Computed values

TlSe (space group I4/mcm), (101) surface, 10.3 Å film by PBEsol => calculated direct gap E_g,dir 0.749 eV; vs experimental value: bulk TlSe (I4/mcm): smallest direct gap 0.99 eV (in the basal plane, polarised optical measurement)